DFT results

When antifluorite Mg<sub>2</sub>Si is calculated with DFT (PBEsol), the volume is 21.1 Å³ per atom. As measured, it has a volume of 21.34 Å³/atom (diffraction).
We ran PET-MAD-S 1.6 (machine-learned potential) on cubic Ag<sub>2</sub>S (Pn-3m, #224) and found that its volume is 26.6 Å³ per atom. Experiment gives Ag2S (P21/c) a volume of 18.90 Å³/atom (diffraction).
We ran DFT (LDA) on K4H3I (Pm-3m) and found that its volume is 29.7 Å³ per atom.
When cubic perovskite CsHgF<sub>3</sub> is calculated with DFT (PBEsol), the volume is 19.2 Å³ per atom. As measured, it has a volume of 19.09 Å³/atom (diffraction).
We ran PBEsol+D3 on cubic BaF2 (Fm-3m) (at 4 GPa) and found that its volume is 18.1 Å³ per atom. Experimentally, BaF2 (Fm-3m) at ambient pressure has a volume of 19.86 Å³/atom (diffraction).
We ran DFT (PBEsol) on fcc Pb and found that its volume is 30.1 Å³ per atom. In the lab, it shows a volume of 30.32 Å³/atom (diffraction).
When B2 MgAg (biaxially strained by +2.4% in the (110) plane) is calculated with EAM (force field), the volume is 20.2 Å³ per atom. In experiments on unstrained MgAg (Pm-3m), the volume is 16.85 Å³/atom (diffraction).
When tetragonal LiZnPS<sub>4</sub> (I-4, #82) is calculated with PET-OMat-S+D3(BJ) (machine-learned potential), the volume is 20.5 Å³ per atom. Experiment gives it a volume of 20.96 Å³/atom (diffraction).
We ran DFT (LDA) on wurtzite ZnS (biaxially strained by +3% in the (0001) plane) and found that its volume is 19.4 Å³ per atom. As measured, unstrained ZnS (P63mc) has a volume of 19.81 Å³/atom (diffraction).
We ran DFT (PBEsol) on zinc-blende ZnSe (biaxially strained by -1.5% in the (001) plane) and found that its volume is 22.1 Å³ per atom. Experiment gives unstrained ZnSe (F-43m) a volume of 22.55 Å³/atom (diffraction).
When silver subfluoride (Ag<sub>2</sub>F) (ε_[1-100] = +2%, uniaxial) is calculated with DFT (r2SCAN), the volume is 14.9 Å³ per atom. Experimentally, unstrained Ag2F (P-3m1) has a volume of 14.56 Å³/atom (diffraction).
We ran PET-OMAD-S (machine-learned potential) on tetragonal PbTiO3 (P4mm) (at 20 GPa) and found that its volume is 11.0 Å³ per atom. As measured, PbTiO3 (P4mm) at ambient pressure has a volume of 12.67 Å³/atom (158 K, diffraction).
When trigonal AlBP<sub>2</sub> (P3m1, #156) is calculated with PET-OMAD-S (machine-learned potential), the volume is 15.7 Å³ per atom.
We ran DFT (LDA) on rhombohedral NaNCO (R3m, #160) and found that its volume is 12.9 Å³ per atom. As measured, it has a volume of 13.93 Å³/atom (diffraction).
When CdI2-type PdTe<sub>2</sub> is calculated with SevenNet-0 (machine-learned potential), the volume is 25.6 Å³ per atom. When PdTe2 (P-3m1) is measured, the volume is 23.90 Å³/atom (113 K, diffraction).
When wurtzite CdTe (P6<sub>3</sub>mc, #186) is calculated with rev-vdW-DF2, the volume is 36.2 Å³ per atom. As measured, CdTe (F-43m) has a volume of 34.01 Å³/atom (diffraction).